compound; symmetry; system; functional; result; measured
Al₂Co₄TaHf; R3̄m; -; DFT-r2SCAN; "density ρ 10.17 g/cm^3; ΔE vs. competing phases 5 meV/atom; cohesive energy of the solid 5.57 eV per atom; N(E_F) 0.34 per eV per atom"; -
In₄Pt₅Sc₂; P3̄m1; -; DFT-r2SCAN; magnetic moment 0.00 μB/atom; -
PtZr₆Mg₂; I4/mmm; -; DFT-PBE; "density ρ 6.59 g/cm^3; ΔE vs. competing phases 47 meV/atom; cohesive energy of the solid 5.30 eV per atom; N(E_F) 0.98 per eV per atom"; -
U4CoGa12; Im-3m; -; DFT-r2SCAN; magnetic moment 0.00 μB/atom; -
OsScGe; P6̄2m; -; DFT-r2SCAN; magnetic moment 0.00 μB/atom; -
RbMoO3; Pm-3m; -; DFT-r2SCAN; formation energy from the elements -2.12 eV per atom; -
Li4Mg3B2; P-6m2; no spin; DFT-r2SCAN; "density ρ 1.32 g/cm^3; cohesive energy of the solid 2.72 eV per atom; N(E_F) 0.355 per eV per atom"; -
FeMnCsSb₂; P4₂/mmc; -; DFT-r2SCAN; magnetic moment 0.00 μB/atom; -
cubic perovskite SnTiO₃; -; -; r2SCAN+rVV10; theoretical band gap E_g 1.25 eV; SnTiO3 (R-3): band gap 1.82 eV (powder, diffuse reflectance)
TaAgXe₂I₆; Fm3̄m; -; DFT-HSE06; V/N 41.3 Å³/atom; -
WTaLiO₆; R3; -; DFT-r2SCAN; formation energy from the elements -2.57 eV per atom; -
Ag₅SbSe₄; Cmc2₁; -; r2SCAN+rVV10; V/N 22.8 Å³/atom; -